DFT results

B3LYP predicts that rhombohedral S (R-3) (remark: it relaxed far from the starting structure) has a cell length a of 16.332 Å and a c lattice constant of 8.629 Å. In experiments on it, a = 10.818, c = 4.28 Å (rhombohedral, S6 rings, 298 K, X-ray diffraction).
LAK gives B4 O7 Sr1 (Pmn21) a ΔEf of -2.76 eV per atom. Measurements on it find a formation enthalpy of -3332.6 kJ/mol, or -2.8783 eV/atom (orthorhombic, 298 K).
revPBE gives Sr2CuO2Br2 (I4/mmm) (remark: it relaxed far from the starting structure) a cell length a of 4.026 Å and a c lattice constant of 23.610 Å. When Sr2CuO2Br2 (I4/mmm) is measured, a = 3.991, c = 17.136 Å (single crystal, single-crystal X-ray diffraction).
r2SCAN meta-GGA predicts that NdScO3 (Pnma) has a static dielectric constant ε0 of 23.9. As measured, it has a static permittivity of 27 (polycrystal, 298 K).
vdW-DF-cx gives Ir1 S2 (Pnma) a ΔEf of -0.48 eV per atom. In experiments on it, the formation enthalpy is -140 kJ/mol (298 K, thermochemical tables).
PET-OMATPES (a learned potential that was trained on r2SCAN), at its own relaxed structure and not DFT's gives zinc-blende CuF a ΔEf of -0.94 eV per atom.
vdW-DF2 predicts that α-NaVO3 has an atomic volume of 14.7 Å³ per atom. Experimentally, NaVO3 (Cc) has a volume of 13.74 Å³/atom (diffraction).
HSE06 hybrid DFT predicts that Si3 U1 (Pm-3m) has a cell length a of 4.019 Å. As measured, it has a = 4.04 Å (Cu3Au type).
revPBE gives Ba1 O11 Ti5 (P21/c) an atomic volume of 12.5 Å³ per atom. Experiment gives it a volume of 11.77 Å³/atom (diffraction).
DFT (PBE) predicts that BaMn2Sb2 (I4/mmm) has an atomic volume of 27.1 Å³ per atom.
rev-vdW-DF2 gives chromite (FeCr2O4) a rigidity modulus μ of the isotropic aggregate of 59.6 GPa, an isotropic Young's modulus of 162 GPa, an isotropic Poisson ratio ν of 0.355, a C11 of 248 GPa, a C12 of 155 GPa and a C13 of 155 GPa. As measured, FeCr2O4 (Fd-3m) has a shear modulus of 104.9 GPa (chromite, spinel, single crystal, 298 K), a C11 of 322.5 GPa (chromite, single crystal, 298 K) and a C12 of 143.7 GPa (chromite, single crystal, 298 K).
DFT (PBE) gives K1 S4 Si1 Yb1 (P21) (remark: in its own antiferromagnetic order) a magnetic moment per atom of 0.00 Bohr magnetons per atom.
DFT (PBE) gives iridarsenite (IrAs2) an atomic volume of 18.1 Å³ per atom. In experiments on it, the volume is 17.34 Å³/atom (diffraction).
r2SCANh gives Ga1 S9 Sb1 Sm4 (Aea2) (r2SCAN-optimized structure) (remark: 4f levels left out) a calculated smallest direct band-gap energy Eg,dir of 3.18 eV. Experiment gives it an optical gap of 2.23 eV (orthorhombic).
AM05 predicts that parascandolaite (KMgF3) (remark: without LO-TO splitting) has a highest phonon wavenumber at q = 0 (without LO–TO splitting) of 437 cm-1. Experimentally, it has a highest zone-centre phonon of 498 cm⁻¹ (cubic perovskite, highest of three infrared-active f1u modes, infrared absorption).
r2SCAN with independent particles and HSE06's gap, at 589 nm gives cubic ScF3 (r2SCAN-optimized structure) a refractive index of 1.43 and an optical anisotropy Δn of 0.000. Measurements on it find a refractive index of 1.4 (single crystal, refractometry at 589 nm).
r2SCAN meta-GGA gives Fe2Ge3 (P-4c2) a spin moment at the Fe site of 1.88 Bohr magnetons.
vdW-DF2 gives Cs2 I6 Te1 (Fm-3m) an atomic volume of 49.7 Å³ per atom.
DFT (PBE) predicts that Cs2 Se8 Sn3 Zn1 (P212121) (remark: it relaxed far from the starting structure) has an atomic volume of 36.8 Å³ per atom. As measured, Cs2 Se8 Sn3 Zn1 (P212121) has a volume of 32.44 Å³/atom (293 K, diffraction).
optB86b-vdW gives scheelite-type BaMoO4 (I41/a) a ΔEf of -2.72 eV per atom. In the lab, it shows a formation enthalpy of -373.8 kcal/mol (298 K).
HSE06 hybrid DFT predicts that rhombohedral LaAlO3 (R-3c) has a calculated band gap of 5.48 eV. In the lab, LaAlO3 (R-3c) shows a band gap of 5.6 eV (single crystal, optical measurement).
B3LYP gives Yb-211 (BaYb2CuO5) a calculated smallest direct band-gap energy Eg,dir of 3.40 eV.
vdW-DF3-opt2 gives tetragonal GdC2 an atomic volume of 14.3 Å³ per atom.
QSGW with the vertex predicts that gamma-Si3N4 (Fd-3m) (r2SCAN-optimized structure) has a calculated band gap of 5.90 eV. Measurements on Si3N4 (Fd-3m) find a band gap of 4.8 eV (cubic spinel, powder, soft X-ray absorption and emission spectroscopy).